According to hybrid DFT (HSE06), LiSrCuSe2 [Pnma] has a computed band gap of 2.36 eV. At the DFT (r2SCAN) level, CrVO5 [C2] shows a computed band gap of 1.41 eV. According to DFT (r2SCAN), SnTaS2 [P63/mmc] has a computed band gap of 0.00 eV. In experiments on it, the band gap is 0 eV (a metal, no gap). According to hybrid DFT (HSE06), PbCrO4 (lead chromate) [I41/a] has a computed band gap of 2.57 eV. In experiments on PbCrO4 (monazite, monoclinic P21/n, P21/c), the band gap is 2.3 eV (optical absorption). According to r²SCAN+rVV10, Sr2BiI [R-3m] has a computed band gap of 1.26 eV. At the r²SCAN+rVV10 level, CsCu3S2 [P-3m1] shows a computed band gap of 1.65 eV. According to DFT (r2SCAN), Zr2Ru2PtGe2 [P-4m2] has a computed band gap of 0.00 eV. According to hybrid DFT (HSE06), Pb(AsF6)F3 [C2/c] has a computed band gap of 2.44 eV. At the hybrid DFT (HSE06) level, ScAl2BC3 [P63/mmc] shows a computed band gap of 1.69 eV. At the hybrid DFT (HSE06) level, Lu3ScV4O16 [P-4m2] shows a computed band gap of 4.39 eV. At the DFT (r2SCAN) level, CaNi [R-3m] shows a computed band gap of 0.00 eV. At the DD-r²SCANH with spin-orbit coupling level, BaTaO2N (barium tantalum oxynitride) [P4/mmm] shows a computed band gap of 1.47 eV. Experimentally, BaTaO2N (cubic perovskite, Pm-3m) has a band gap of 1.8 eV (powder, diffuse reflectance). At the hybrid DFT (HSE06) level, SrGeN2 [I-42d] shows a computed band gap of 3.91 eV. According to rev-vdW-DF2, Li2PbZn3Cl12 [P21/c] has a computed band gap of 1.19 eV. At the DFT (r2SCAN) level, zinc-blende aluminum phosphide shows a computed band gap of 1.93 eV. In the lab, it shows a band gap of 2.45 eV (zincblende, 298 K, indirect). At the DFT (r2SCAN) level, 3R-LaCuO2 shows a computed band gap of 2.76 eV. At the DFT (r2SCAN) level, K2SiF6 (potassium hexafluorosilicate) [P-3m1] shows a computed band gap of 8.67 eV. When K2SiF6 (Fm-3m) is measured, the optical gap is 9.6 eV (powder, 7.3 K, exciton peak in synchrotron VUV luminescence excitation spectrum). According to hybrid DFT (HSE06), LaAuO2 [R-3m] has a computed band gap of 3.73 eV. At the PBE0 level, NaBH3 [C2/m] shows a computed band gap of 6.55 eV. At the DFT (r2SCAN) level, DyTi2Ga4 [I4/mmm] (remark: 4f levels left out) shows a computed band gap of 0.00 eV. According to hybrid DFT (HSE06), HgBeO2 [P42/mmc] has a computed band gap of 1.94 eV. According to r²SCAN+rVV10, Zn3Te2I2 [I-42d] has a computed band gap of 2.30 eV. At the r²SCAN+rVV10 level, Na2PbCl6 [P312] shows a computed band gap of 1.72 eV. At the r²SCAN+rVV10 level, Cs2NbVO6 [P21/m] shows a computed band gap of 3.72 eV.